compound & symmetry & case & theory & remark & result & measured \\
\hline
orthopyroxene-type manganese metagermanate & - & - & r2SCAN+U & - & volume per atom 12.3 A^3/atom & volume = 12.20 Å³/atom (diffraction) \\
Ag23PbTcSb7O32 & C2 & - & DFT-r2SCAN & - & calculated density 7.68 g/cm³; E_compound − E_competing phases 44 meV/atom; atomisation energy per atom 3.66 eV per atom & - \\
α-hafnium tungstate & - & - & DFT-PBEsol & - & magnetic moment per atom 0.00 μB/atom & - \\
Sn8AlPd39Sc7Si & Imm2 & - & DFT-r2SCAN & - & calculated density 9.53 g/cm³; atomisation energy per atom 4.66 eV per atom; DOS at the Fermi level 0.187 per eV per atom & - \\
Nb6Si5 & Ibam & - & DFT-r2SCAN & - & formation energy -0.63 eV per atom & - \\
Ca3SbBO3(10-12) slab & P6_3/mmc & - & DFT-r2SCAN & - & surface energy per unit area 0.98 J m-2 & - \\
Zn3PtMo6N2 & R32 & - & DFT-r2SCAN & - & calculated density 10.55 g/cm³; E_compound − E_competing phases 29 meV/atom; atomisation energy per atom 4.75 eV per atom; DOS at the Fermi level 0.43 per eV per atom & - \\
ZrHf2CN2 & P4/nmm & - & DFT-r2SCAN & - & bulk modulus K 263 GPa & - \\
InScTe2 & R-3m & compare: mixture & LDA against the same mixture relaxed again & - & ΔE_LDA vs. competing-phase mixture 9 meV/atom & - \\
ReV2(116) slab & I4/mmm & - & DFT-r2SCAN & - & WF 4.05 eV & - \\
FeB4O7 & Fdd2 & - & r2SCAN+U & - & calculated density 3.77 g/cm³; E_compound − E_competing phases 29 meV/atom & - \\
lead(II) oxide & P4/n & - & HSE06+D3 & - & formation energy -1.01 eV per atom & PbO (α, tetragonal, P4/nmm): formation enthalpy = -219 kJ/mol \\
Y2Cu5Be2Al3 & C2/m & - & HSEsol & - & volume per atom 14.7 A^3/atom & - \\
InO2H2F & P2_1 & - & HSE06+D3 & - & calculated minimum direct band gap 4.46 eV; calculated band gap including spin-orbit coupling 4.46 eV; calculated density 4.62 g/cm³; E_compound − E_competing phases 77 meV/atom & - \\
MoTe2O7 & P2_1/c & - & DFT-HSE06 & - & calculated band gap Eg 4.04 eV & - \\
Tc2TiSi6 & Fmmm & single phosphorus impurity atom & DFT-r2SCAN & - & dissolution energy of phosphorus 0.05 eV; E_sol(P) at the solubility limit 1.04 eV; ΔV_rel(P) -0.4 Å3; enthalpy of solution at saturation relative to that from the pure element 0.99 eV & - \\
PtNb(101) slab & P4/mmm & - & DFT-r2SCAN & - & WF 4.77 eV & - \\
Al4GaZn8Ag3Te16 & P-4m2 & - & HSEsol & - & calculated density 5.38 g/cm³; E_compound − E_competing phases 59 meV/atom & - \\
NiFe2Mn(111) slab & P4/mmm & - & RPBE & on (111), next to Fe, Mn and Ni & Ea(N2(g) dissociative adsorption, RPBE) 1.04 eV; RPBE activation energy for N2* dissociation 1.17 eV; transition-state energy ETS for dissociative adsorption of N2 with the RPBE functional 1.04 eV; dissociative chemisorption energy of N2 with fragments on neighbouring sites at the RPBE level -0.18 eV & - \\
ordered BaTe0.5Se2.5 & Cmm2 & elements: metals & DFT-r2SCAN & - & formation energy of the most stable exchange antisite pair 2.91 eV & - \\
BeCdO2(100) slab & Pna2_1 & - & DFT-r2SCAN & - & surface energy per unit area 0.92 J m-2 & - \\
Al5Co24 & I-43m & - & DFT-r2SCAN & - & calculated density 7.84 g/cm³; E_compound − E_competing phases 90 meV/atom; atomisation energy per atom 4.63 eV per atom; DOS at the Fermi level 0.82 per eV per atom & - \\
ScCsO2(0001) slab & P6_3/mmc & - & band alignment in G0W0 (on r2SCAN's bands) & - & ionisation potential of the most stable crystal face from one-shot GW 2.79 eV; G0W0 electron affinity -1.68 eV & - \\
scandium monocarbide & Pnma & - & DFT-r2SCAN & - & calculated density 3.81 g/cm³; E_compound − E_competing phases 8 meV/atom; atomisation energy per atom 6.41 eV per atom; DOS at the Fermi level 0.27 per eV per atom & ScC (Fm-3m): density = 3.59 g/cm³ \\
Ca3CsSiAs & P4/nmm & - & DFT-r2SCAN & - & calculated density 2.92 g/cm³; E_compound − E_competing phases 15 meV/atom; atomisation energy per atom 3.21 eV per atom & - \\
Mg23Y6 & Fm-3m & H interstitial & DFT-r2SCAN & - & change in total magnetic moment of the cell on adding one H atom 0.00 Bohr magnetons & - \\
Co4LiP12 & Im-3 & - & DFT-r2SCAN & - & bulk modulus K 153 GPa & - \\
Sn6Cu6CoSb2 & P-3m1 & - & DFT-r2SCAN & - & shear modulus μ 28 GPa; modulus of elasticity 76 GPa & - \\
HfCr2O8 & Cmcm & - & r2SCAN+rVV10 & - & formation energy -2.15 eV per atom & - \\
La3Pd3O11 & Pn-3 & (100) surface & DFT-r2SCAN & - & surface energy per unit area 1.29 J m-2 & - \\
niobium & - & - & DFT-r2SCAN & - & calculated density 8.56 g/cm³; atomisation energy per atom 6.43 eV per atom; DOS at the Fermi level 1.419 per eV per atom & density = 8.57 g/cm³ (cubic, 298 K), cohesive energy = 7.47 eV per atom (0 K) \\
Sr2LiAsSe & P6_3/mmc & neutral Se-site vacancy & r2SCAN+rVV10 & - & net magnetic moment of the vacancy supercell relative to the pristine supercell 0.00 Bohr magnetons & - \\